Crystal  Symmetry  Case  Functional  Remark  Result  measured
trigonal copper cadmium tin oxide (Cu₂CdSnO₄)  P3̄m1  -  PBEsol  -  total magnetic moment per atom 0.07 μB/atom  -
cubic Li₂AuSn intermetallic  F4̄3m  -  PBE  -  DOS near E_F (about ±0.2 eV) 0.248 states/eV per atom; average band velocity magnitude at E_F 10.63 10⁵ m/s  -
tetragonal tantalum vanadium carbide (Ta₂VC₃)  I4/mmm  +1.5% equibiaxial strain in (001)  PBEsol  -  DOS near E_F (about ±0.2 eV) 0.444 states/eV per atom; strain energy per atom 11.68 meV per atom; average in-plane normal stress (+ tensile, − compressive) 11.43 GPa  -
orthorhombic W₃GeSi₅  Fmm2  under 8 GPa pressure  PBE  -  DOS near E_F (about ±0.2 eV) 0.096 states/eV per atom  -
rhombohedral Zn₂RbBO₃F₂  R32  -  AM05  -  average volume per atom 17.2 Å³/atom  -
trigonal ReNb₃S₄Se₄  P3m1  -1% equibiaxial strain in (0001)  GFN1-xTB (tight binding)  doubtful: it relaxed to a cell whose proportions differ from the given one's by over 8%  average volume per atom 16.7 Å³/atom  -
wurtzite gallium(III) phosphide  P6₃mc  -  r2SCAN  without LO-TO splitting  highest phonon wavenumber at q = 0 (without LO–TO splitting) 379 cm-1  GaP (zinc blende, F-43m): highest zone-centre phonon 367.3 cm⁻¹ (300 K, Raman scattering)
monoclinic BaSrTi₂O₆ (BST 50/50)  Pm  -1.6% equibiaxial strain in (100)  PBEsol  -  electron band mass 0.56 mₑ  -
tetragonal strontium aluminum tin oxide (SrAl₂SnO₆)  P4/mmm  -  r2SCAN  -  formation energy -2.54 eV/atom  -
orthorhombic vanadium chromium nitride (VCrN₂)  Pmm2  cell parameters taken from NbCrN₂  PBEsol  -  computed electronic band gap 0.00 eV  -
cubic tin hafnium nitride (SnHf₅N₈)  F4̄3m  -  vdW-DF-cx  -  electron band mass 0.36 mₑ  -
monoclinic SnSi₃O₈  C2/m  -  GLLB-SC  -  computed electronic band gap 5.98 eV  -
chalcopyrite cadmium silicon diarsenide  I4̄2d  -  mBJ  -  hole eff. mass (directional harmonic avg.) 0.226 mₑ  -
ZrTiInN  P-6m2  -1.5% biaxial strain in the (0001) plane  PW91  -  DOS near E_F (about ±0.2 eV) 0.470 states/eV per atom  -
orthorhombic Ga₂In₂SeTe₃  Fmm2  +3% equibiaxial strain in (100)  LDA+SOC  -  computed direct gap E_g,dir 0.509 eV  -
trigonal manganese tin nitride (MnSnN₂)  P3m1  -1.5% equibiaxial strain in (0001)  rev-vdW-DF2  -  average volume per atom 14.3 Å³/atom  -